K3Ag3Bi2 in P-6m2 by r²SCAN => a-axis lattice constant 5.446 angstrom, cell parameter along the c axis 9.867 angstrom, density ρ 5.628 g/cc, mean distance to the closest neighbouring atom 3.080 angstrom
rhombohedral GeSiN2 in R3m, biaxially strained by -1% in the (0001) plane by MACE-MPA-0+D3(BJ) (machine-learned potential) => E_strain 2.538 meV per atom, mean biaxial stress (tension positive) -3.144 GPa
hexagonal AgGa3 in P6_3/mmc by SevenNet-0 (machine-learned potential) => heat of formation 0.04 eV atom⁻¹
Pb2WO5 in C2/m by r²SCAN => electron effective mass m* 1.01 m₀
LuNbS6, sheet, +3% uniaxial strain in its plane, at right angles to a shortest lattice vector by PBE => WF 5.75 eV
baddeleyite-type HfO2 by PBEsol => smallest first-neighbour distance of oxygen 2.041 angstrom, longest O bond length in the first coordination shell 2.229 angstrom
tetragonal Ta2Ni in I4/mcm, lattice parameters set to Zr2Ni values by PBEsol => average DOS within approximately ±0.2 eV of the Fermi level 1.161 states/eV per atom
tetragonal Ba2TiSnO6 in P4/mmm, biaxially strained by +3% in the (001) plane by RPBE => computed minimum direct energy gap 1.892 eV
tetragonal AlTaO4 in I4_1md by PBE => mean atomic volume 10.6 Å3/atom; vs experimental value: AlTaO4 (C2/m): volume 11.73 Å³/atom (diffraction)
monoclinic MgZnO2 in Cm, biaxially strained by -1% in the (001) plane by PBEsol => computed minimum direct energy gap 1.680 eV; vs experimental value: MgZnO2 (alloy, P63mc): band gap 4.5 eV (film)
hexagonal VPdSi in P-62m by PET-OMat-S (machine-learned potential) (remark: not the ground state) => lowest optical phonon frequency at Γ (imaginary shown as negative) 98.08 cm^-1
rhombohedral Sc2CaHfO6 in R3 by HSE06 => computed bandgap energy 6.28 eV
hexagonal ScInO3 in P6_3/mmc, at a pressure of 6 GPa by PBE0 => computed bandgap energy 4.45 eV
Cs3Ni2F7 in I4/mmm by PBE+U => mean atomic volume 17.6 Å3/atom
tetragonal Li2SrTa2O7 in I4/mmm by r²SCAN => directionally averaged hole effective mass (harmonic mean) 1.522 m₀
rhombohedral Si7C4Ge3 in R3m, at a pressure of 3 GPa by GFN1-xTB (tight binding) => mean atomic volume 15.7 Å3/atom
Pb2HgSn2Te5 in P4mm, at 2 GPa by r²SCAN+rVV10 => average DOS within approximately ±0.2 eV of the Fermi level 0.266 states/eV per atom
Ge3Hf3N8 in P-6, +2% biaxial strain in the (0001) plane by PET-OMat-S (machine-learned potential) => mean atomic volume 15.3 Å3/atom
orthorhombic Ta4NbN5 in Amm2, biaxially strained by -2% in the (001) plane by CHGNet 0.3.0 (machine-learned potential) => E_strain 11.84 meV per atom, mean biaxial stress (tension positive) -9.523 GPa
orthorhombic Cd2InN in Cmcm by LDA (remark: doubtful: it relaxed to a cell whose proportions differ from the given one's by over 8%) => mean atomic volume 18.2 Å3/atom
rhombohedral MnBi2P2I2 in R-3m by LDA (VWN) => largest local spin magnetic moment μ_spin 4.089 μ_B
trigonal SnO2 in P3_221 by PBE => C33 43.49 GPa, C44 7.77 GPa, Hill-averaged Poisson ratio 0.325, longitudinal sound velocity v_l (polycrystalline) 2.356 km s⁻¹, transverse sound velocity v_t of the polycrystalline aggregate 1.200 km s⁻¹, Debye temperature from elastic wave velocities 152.0 K; vs experimental value: SnO2 (P42/mnm): Poisson's ratio 0.29 (single crystal, Voigt-Reuss-Hill average of ultrasonic elastic constants), longitudinal speed of sound 6.91 km/s (polycrystal, ultrasonic), transverse speed of sound 3.809 km/s (single crystal, Voigt-Reuss-Hill average of ultrasonic elastic constants), Debye temperature 570 K
trigonal Y2InGa3N6 in P31m, biaxially strained by -1% in the (0001) plane by PET-MAD-S 1.6 (machine-learned potential) => E_strain 1.809 meV per atom, mean biaxial stress (tension positive) -2.132 GPa
hcp Li in P6_3/mmc by revPBE => mean atomic volume 20.7 Å3/atom; vs experimental value: volume 21.34 Å³/atom (78 K, diffraction)